beta-BiI (space group C2/m, No. 12), ε_biax = +3% in the (001) plane
functional: HSE06
theoretical minimum direct band gap: 0.855 eV
measured: BiI (C2/m): band gap = 0.12 eV (at 316 K, by angle-resolved photoemission, on a single crystal)

NbZrV2Si4 (space group Pmm2, No. 25), pressure: 12 GPa
functional: PBEsol
density of states within about 0.2 eV of the Fermi energy: 0.669 states/eV per atom

NaFeSn2O6 (space group C2/c, No. 15), ε_biax = +1.6% in the (001) plane
functional: r2SCAN
remark: not the ground state
atomic volume: 14.0 Å3/atom

CuCrO2 (space group C2/m, No. 12)
functional: PBEsol
highest spin magnetic moment among all atomic sites: 2.661 Bohr magnetons
measured: CuCrO2 (R-3m): ordered moment = 2.8 μB (for Cr, give or take 0.2, the largest moment of an elliptical helix, at 5 K, by neutron diffraction, on a single crystal)

NbSi2C3 (space group P3m1, No. 156), ε_biax = -2.4% in the (11-20) plane
functional: r2SCAN
atomic volume: 11.3 Å3/atom

B1 YS
functional: MACE-MPA-0 (machine-learned potential)
longitudinal sound velocity v_l (polycrystalline): 5.702 km s⁻¹
isotropic aggregate V_S: 3.184 km s⁻¹
elastic Debye temperature θ_D: 380.9 K
measured: longitudinal speed of sound = 5.794 km/s (single crystal, isotropic average of ultrasonic single-crystal elastic constants), transverse speed of sound = 3.181 km/s (single crystal, isotropic average of ultrasonic single-crystal elastic constants), Debye temperature = 370 K (from elastic constants, calculated from measured sound velocities, sound velocity)

willemite-II Si3N4 (space group I-43d, No. 220)
functional: rSCAN
remark: doubtful: it includes the strain energy of another functional's geometry
total-energy difference E − E_P31c: 97.02 meV atom⁻¹

Ba2ZnTeO6 (space group Fm-3m, No. 225), ε_biax = +2% in the (001) plane
functional: PBE
atomic volume: 14.8 Å3/atom

InBN2 (space group P3m1, No. 156)
functional: PBEsol
hole eff. mass (directional harmonic avg.): 0.378 m_0

WS2, sheet
functional: PBEsol
conduction band minimum below the vacuum level: 3.76 eV

BaSrF4 (space group Fd-3m, No. 227)
functional: SevenNet-0+D3(BJ) (machine-learned potential)
VRH shear modulus G: 23.70 GPa
E_Hill: 62.92 GPa
highest Γ-point phonon frequency of the simulation cell: 322.0 cm^-1
energy relative to the R-3m ordering: 0.563 meV atom⁻¹
Hill-averaged Poisson ratio: 0.327
longitudinal sound velocity v_l (polycrystalline): 4.533 km s⁻¹

Sn4SeTe7 (space group Pm)
functional: PBE+D3(BJ)
atomic volume: 30.3 Å3/atom

CdCoSe2 (space group R3m, No. 160)
functional: optB88-vdW
heat of formation: -0.21 eV/atom

LuMn6Sn4Ge2 (space group P6/mmm, No. 191)
functional: PET-OMat-S (machine-learned potential)
atomic volume: 16.4 Å3/atom

Pb2SiSe4 (space group P21/c, No. 14), under biaxial strain of +1.5% in the (001) plane, other dimensions fixed
functional: LDA
theoretical band-gap energy: 1.48 eV

HfSTe, sheet, on the lattice of MoSTe
functional: PBEsol
density of states within about 0.2 eV of the Fermi energy: 1.103 states/eV per atom

GeSi11 (space group Cm, No. 8)
functional: Tersoff (force field)
bulk modulus B_0: 96 GPa

MgSiSb2 (space group R-3m, No. 166)
functional: PBEsol
density of states within about 0.2 eV of the Fermi energy: 0.513 states/eV per atom

CrFeNiCu (space group P4mm)
functional: MACE-MPA-0 (machine-learned potential)
single-crystal elastic constant C44: 120.3 GPa
Hill-averaged Poisson ratio: 0.324
longitudinal sound velocity v_l (polycrystalline): 5.549 km s⁻¹
isotropic aggregate V_S: 2.829 km s⁻¹
elastic Debye temperature θ_D: 417.6 K

BaCaSn2O6 (space group P4/mmm, No. 123)
functional: MACE-MPA-0 (machine-learned potential)
remark: without LO-TO splitting
highest optical phonon frequency at Γ: 746 cm^-1

ZrMoS4 (space group Cm, No. 8), at the lattice parameters of TiMoS4
functional: r2SCAN+D3(BJ)
density of states within about 0.2 eV of the Fermi energy: 0.433 states/eV per atom

NaLiSiH6 (space group F-43m, No. 216), [111] axis strained uniaxially by +1%
functional: GW (G0W0@PBE)
theoretical band-gap energy: 3.82 eV

SrFe2PbO6 (space group P4/mmm, No. 123)
functional: LDA
unit cell dimension a: 3.765 Å
unit-cell edge length c: 7.530 Å
density: 7.817 g/cc
average nearest-neighbor distance: 2.034 Å
shortest Sr–neighbor distance in the first coordination shell: 2.646 Å
longest center-to-vertex distance in the Sr coordination polyhedron: 2.662 Å

PdTe2 (space group Pa-3, No. 205)
functional: optB88-vdW
atomic volume: 26.1 Å3/atom
measured: PdTe2 (P-3m1): volume = 23.90 Å³/atom (113 K, diffraction)